First-principles data

Compound  Symmetry  Case  Functional  Remark  Result  observed
ordered PbS0.5Se0.5  -  atomically thin sheet, both in-plane lattice constants changed by +0.75%  WC  doubtful  electron affinity 3.23 eV  -
wurtzite SiGe  P63mc  -  LDA  -  lowest optical phonon at the zone centre (negative if imaginary) 71.02 cm⁻¹  -
SnHfO3  Pm-3m  at 3 GPa  GLLB-SC  -  mean electron mass 0.31 m_e  -
Ru2PtNi  P3m1  -  GGA-PBE  -  calculated band gap 0.00 eV  -
lead selenide  F-43m, no. 216  -  GGA-PBEsol  -  volume 39.1 Å³/atom  PbSe (Fm-3m): volume 28.71 Å³/atom (diffraction)
AlNbCo6  P4/mmm, no. 123  -  r²SCAN  -  density of states within about 0.2 eV of the Fermi level 0.792 states/eV per atom; spin polarisation near the Fermi level -83.25 %; largest spin moment on one atom 1.544 μB  -
zinc oxide  -  atomically thin sheet, both in-plane lattice constants changed by +1.5%  r²SCAN  -  calculated smallest direct gap 3.663 eV  -
HfSi2N4  Cc, no. 9  -1.2% [100] uniaxial strain  PBE0@PBE  -  calculated smallest direct gap 3.994 eV  -
Mo3Fe3B  Fd-3m, no. 227  -  GGA-PBE  -  largest spin moment on one atom 0.980 μB  -
lithium disilicate  I41/a, no. 88  -  GGA-PBEsol  -  energy of formation -2.61 eV/atom  Li2Si2O5 (phase not stated): formation enthalpy -586.8 kcal/mol (single crystal, 298 K)
In3P2As  Imm2, no. 44  -  GW (G0W0@PBE)  -  calculated band gap 0.82 eV  -
ordered Sn0.75Si0.25O2  R-3, no. 148  +3% [11-20] uniaxial strain  PBE0  -  calculated smallest direct gap 3.546 eV  -